Calculated properties

| Compound | Symmetry | System | Theory | Remark | Volume [Å³ per atom] | lab value |
|---|---|---|---|---|---|---|
| Cr2O | No. 60 | - | HSE06 | - | 9.4 | - |
| Hg7O3Cl2 | No. 57 | (001) plane strained biaxially by +1% | HSE06 | - | 23.8 | unstrained Hg7O3Cl2 (Pbcm): volume 22.09 Å³/atom (diffraction) |
| Gd2BaSe3 | No. 12 | - | PET-OMat-S (machine-learned potential) | - | 28.4 | - |
| Cs2SiS3 | No. 12 | +2% [100] uniaxial strain | PET-OMat-S (machine-learned potential) | - | 35.5 | - |
| monoclinic benzene (C6H6) | - | - | HSE06+D3 | doubtful: two programs disagree under rVV10 | 9.6 | volume 8.51 Å³/atom (296 K, diffraction) |
| Os3MnHf2 | No. 166 | - | PBEsol | - | 15.8 | - |
| anti-K2NiF4-type Bi2Ca4O | - | - | PBEsol | - | 25.9 | - |
| Zn4Au6NbTa | No. 123 | at 10 gigapascals | PBEsol | - | 15.1 | - |
| NbMo2CrN2 | P4mm | - | r2SCAN | doubtful | 12.1 | - |
| NbTaO4 | No. 31 | at 20 gigapascals | MACE-MPA-0 (machine-learned potential) | - | 11.1 | - |
| SnSi3As4S4 | P1 | - | rev-vdW-DF2 | - | 24.1 | - |
| Li2Na2SeTe | No. 99 | - | r2SCAN | - | 22.4 | - |
| AgYLa2 | No. 139 | - | r2SCAN | - | 30.8 | - |
| Sc3Au2Zn | P4/mmm | - | SevenNet-l3i5 (machine-learned potential) | - | 19.7 | - |
| AlB2N3 | No. 8 | at 3 gigapascals | r2SCAN+rVV10 | - | 8.8 | - |
| Co7Ti | No. 225 | (001) plane strained biaxially by -0.75% | LDA | - | 10.3 | - |
| GaCuMn4C2 | No. 187 | - | BEEF-vdW | - | 11.2 | - |
| InAu3Ni | No. 107 | (100) plane strained biaxially by +1% | PBEsol | - | 16.5 | - |
| Zn3Ti9CN2 | No. 164 | - | PBEsol | - | 13.6 | - |
| SnBa3O5 | No. 215 | - | r2SCAN | - | 20.6 | - |
| wolframite-type NiMoO4 | P2/c | +0.8% uniaxial strain along [010] | PBEsol | - | 10.3 | - |
| Sr4PdCuZn2 | P-6m2 | - | PBEsol | - | 31.9 | - |
| hexagonal WC | - | (11-20) plane strained biaxially by -1.5% | MS-PBEl | - | 10.2 | unstrained WC (P-6m2): volume 10.38 Å³/atom (300 K, diffraction) |
| IrSn2 | C2/m | - | r2SCAN | - | 20.8 | IrSn2 (Fm-3m): volume 21.22 Å³/atom (diffraction) |
| Al6Ga2N6AsP | No. 8 | +3% [100] uniaxial strain | PBEsol | - | 13.2 | - |
| Ta2O5 | No. 12 | +1.2% [100] uniaxial strain | r2SCAN | - | 17.7 | unstrained Ta2O5 (Pmmm): volume 12.73 Å³/atom (diffraction) |
| Fe3Ge | Pm-3m | - | SCAN+rVV10 | - | 12.0 | Fe3Ge (P63/mmc): volume 12.21 Å³/atom (diffraction) |
| Sc4Sb2PS | No. 123 | - | PBEsol | - | 21.2 | - |
| GaCo3 | No. 63 | spin-polarized, FM | r2SCAN | doubtful | 11.6 | - |
| Ni2ZrSi2 | No. 139 | (100) plane strained biaxially by -1% | r2SCAN | - | 13.4 | unstrained Ni2ZrSi2 (I4/mmm): volume 13.61 Å³/atom (diffraction) |
| Sc3PdNi2 | P4/mmm | - | r2SCAN+rVV10 | - | 16.2 | - |
| CuAg3Co3Ir | No. 115 | - | PBEsol | - | 13.4 | - |